Simulation summary

Crystal & Symmetry & Functional & Remark & Result & experimental value \\
\hline
TaNi$_{6}$Al & #194 & DFT (r2SCAN) & - & enthalpy of formation -0.40 eV per atom & - \\
W$_{2}$CoNiSi$_{2}$ & #38 & DFT (r2SCAN) & - & net spin moment 0.00 Bohr magnetons per atom & - \\
LiNi(SeO$_{4}$)$_{2}$ & #2 & DFT (r2SCAN) & - & mean atomic volume 11.5 Å^3/atom & - \\
hexagonal V$_{2}$N & - & DFT (PBE) & - & crystallographic density D$_{x}$ 6.12 g/cm³; atomisation energy per atom 6.32 eV per atom; density of states at the Fermi level 0.56 per eV per atom & density = 5.99 g/cm³ (hexagonal, theoretical density) \\
Y$_{3}$Mn$_{2}$As$_{2}$F$_{7}$ & #71 & r²SCAN+U & - & enthalpy of formation -3.19 eV per atom & - \\
LiAlS2 & I-42d & DFT (PBE) & - & enthalpy of formation -1.29 eV per atom & - \\
ZrFeCo & #74 & DFT (r2SCAN) & - & maximum on-site magnetic moment 2.56 μ_B; magnetisation μ$_{0M}$ 0.75 T; magnitude of the spin polarisation of the Fermi-level density of states 14 %; energetic preference for ferromagnetism over the lowest-lying alternative ordering 35 meV per magnetic atom & - \\
LiMn$_{3}$O$_{4}$ & #115 & DFT (r2SCAN) & - & crystallographic density D$_{x}$ 5.04 g/cm³; ΔE vs. competing phases 33 meV per atom; atomisation energy per atom 4.84 eV per atom; density of states at the Fermi level 0.19 per eV per atom & - \\
KPt$_{2}$AlO$_{6}$ & #12 & r²SCAN+rVV10 & - & compression modulus 68 GPa & - \\
Mn$_{4}$Fe$_{2}$AlSi & #115 & r²SCAN+rVV10 & - & mean atomic volume 12.1 Å^3/atom & - \\
Mg$_{3}$TeO$_{6}$ & #146 & r²SCAN+rVV10 & - & net spin moment 0.00 Bohr magnetons per atom & - \\
Cs$_{3}$OCl & #62 & DFT (PBE) & - & enthalpy of formation -1.39 eV per atom & - \\
FeNbI$_{6}$ & #162 & r²SCAN+U+rVV10 & the magnetic order is undecided & net spin moment 0.00 Bohr magnetons per atom & - \\
Ti$_{7}$Ni$_{2}$Sb$_{8}$ & #8 & DFT (r2SCAN) & - & crystallographic density D$_{x}$ 6.74 g/cm³; atomisation energy per atom 4.15 eV per atom; density of states at the Fermi level 0.537 per eV per atom & - \\
InAlSe2 & I4/mcm & r²SCAN+rVV10 & - & crystallographic density D$_{x}$ 4.91 g/cm³; ΔE vs. competing phases 50 meV per atom; atomisation energy per atom 3.73 eV per atom & - \\
BaLu$_{2}$CdO$_{5}$ & #63 & DFT (r2SCAN) & - & mean atomic volume 14.8 Å^3/atom & - \\
Ba$_{2}$ZnPb & #225 & r²SCAN+rVV10 & - & crystallographic density D$_{x}$ 6.25 g/cm³; ΔE vs. competing phases 92 meV per atom; atomisation energy per atom 2.82 eV per atom; density of states at the Fermi level 0.08 per eV per atom & - \\
KAlTe$_{2}$ & #140 & DFT (PBE) & - & net spin moment 0.00 Bohr magnetons per atom & - \\
RbMn$_{2}$Zn$_{2}$As$_{3}$ & #166 & r²SCAN+rVV10 & - & crystallographic density D$_{x}$ 5.15 g/cm³; ΔE vs. competing phases 6 meV per atom; atomisation energy per atom 3.01 eV per atom & - \\
Be$_{3}$Se$_{2}$S & #36 & HSEsol & - & mean atomic volume 15.8 Å^3/atom & - \\
RbLuSe$_{2}$ & #166 & r²SCAN+rVV10 & - & mean atomic volume 28.9 Å^3/atom & volume = 29.06 Å³/atom (153 K, diffraction) \\
BaLaIn$_{4}$ & #51 & DFT (r2SCAN) & - & enthalpy of formation -0.62 eV per atom & - \\
LuMn$_{2}$B$_{2}$ & #139 & DFT (r2SCAN) & - & enthalpy of formation -0.45 eV per atom & - \\
SrCu$_{2}$Sb$_{2}$ & #129 & DFT (r2SCAN) & - & mean atomic volume 22.4 Å^3/atom & - \\
LiMnGeF$_{7}$ & #3 & a learned potential, harmonic, on a structure that the potential relaxed and DFT didn't & - & lowest Γ-point optical phonon frequency from a machine-learned potential (negative if imaginary) 32 cm⁻¹; highest zone-centre mode wavenumber from an ML force field neglecting LO/TO splitting 698 cm⁻¹; lowest vibrational wavenumber among modes that double the unit cell (machine-learned force field, negative when imaginary) 15 cm⁻¹; largest imaginary phonon frequency from a machine-learning potential (given as negative, 0 if none) 0 cm⁻¹; highest phonon wavenumber calculated with a machine-learning force field 705 cm⁻¹; average phonon frequency from a machine-learning interatomic potential 317 cm⁻¹ & - \\
Ba$_{3}$EuTe$_{4}$ & #221 & DFT (PBE) & - & crystallographic density D$_{x}$ 5.29 g/cm³; atomisation energy per atom 3.91 eV per atom & - \\
YMg3 & Pm-3m & DFT (PBE) & - & atomisation energy per atom 2.24 eV per atom & - \\
MgMn2N2 & C2/m & DFT (r2SCAN) & - & net spin moment 0.00 Bohr magnetons per atom & - \\
NaZr2Zn6 & P6/mmm & PET-MAD, harmonic (on a structure that the potential relaxed and DFT didn't) & - & lowest Γ-point optical phonon frequency from a machine-learned potential (negative if imaginary) 67 cm⁻¹; highest zone-centre mode wavenumber from an ML force field neglecting LO/TO splitting 219 cm⁻¹; lowest vibrational wavenumber among modes that double the unit cell (machine-learned force field, negative when imaginary) 18 cm⁻¹; largest imaginary phonon frequency from a machine-learning potential (given as negative, 0 if none) 0 cm⁻¹; highest phonon wavenumber calculated with a machine-learning force field 239 cm⁻¹; average phonon frequency from a machine-learning interatomic potential 144 cm⁻¹ & - \\
Lu4In2O & I4/mmm & DFT (r2SCAN) & - & compression modulus 78 GPa & - \\
La4C2I5 & Immm & r²SCAN+rVV10 & - & enthalpy of formation -1.37 eV per atom & - \\
AgAuS & #9 & hybrid DFT (HSE06) & - & computed VBM–CBM gap 1.15 eV & - \\